When a (010)-oriented K₂VCl₃F surface (Immm) (4.9 Å slab) is calculated with LDA+U (remark: not the ground state), the largest single-site spin moment (m_max) is 2.815 μ_B.
When O-site N in BiSeO (I4/mmm) (1/10 substitution) is calculated with HLE16, the largest single-site spin moment (m_max) is 0.109 μ_B.
When Cr2GaN (P63/mmc) is measured, the ordered moment is 1.56 μB (for Cr, 6 K, neutron powder diffraction). We ran HSEsol on Cr₂GaN (R3m) (remark: doubtful: differences from other cells or methods may come from unequal k-meshes, smearings or other settings) and found that its largest single-site spin moment (m_max) is 2.285 μ_B.
When the (110) surface of Y2V2O7 (C2/m) (16.0 Å film) is calculated with HISS, the largest single-site spin moment (m_max) is 1.468 μ_B.
When ordered NbVS₂.₅Te₁.₅ (Pm) is calculated with HSE06+D3(BJ), the largest single-site spin moment (m_max) is 1.700 μ_B.
We ran hybrid DFT (HSE06) on Sc₂Co₁₂P₇ (P6̄) (remark: doubtful: the cells may be in different spin or electronic states, so their differences needn't come from the stated change) and found that its largest single-site spin moment (m_max) is 1.670 μ_B.
We ran hybrid DFT (HSE06) on a neutral vacancy on the Bi sublattice in Cs₂LiBi (Cmcm) (simulation box of 32 atoms) and found that its largest single-site spin moment (m_max) is 0.065 μ_B.
When a (112̄0)-oriented Sc₆ReO₁₂ surface (R3̄) (9.2 Å slab) is calculated with DFT (r2SCAN), the largest single-site spin moment (m_max) is 0.460 μ_B.
We ran r²SCAN-L on Ti₃VO₈ (Immm) and found that its largest single-site spin moment (m_max) is 0.940 μ_B.
We ran r²SCAN+rVV10 on Rb₅CoTeO₂ (P4/mmm) and found that its largest single-site spin moment (m_max) is 1.766 μ_B.
We ran DFT (r2SCAN) on the (0001) surface of Ba2NiF6 (P-3m1) (9.0 Å film) and found that its largest single-site spin moment (m_max) is 1.732 μ_B.
We ran PBEsol+SOC on a (010)-oriented Na₂CrF₄ surface (P2₁/c) (14.0 Å slab) and found that its largest single-site spin moment (m_max) is 3.640 μ_B and its highest atom-resolved orbital moment mL in absolute value is 0.031 μ_B.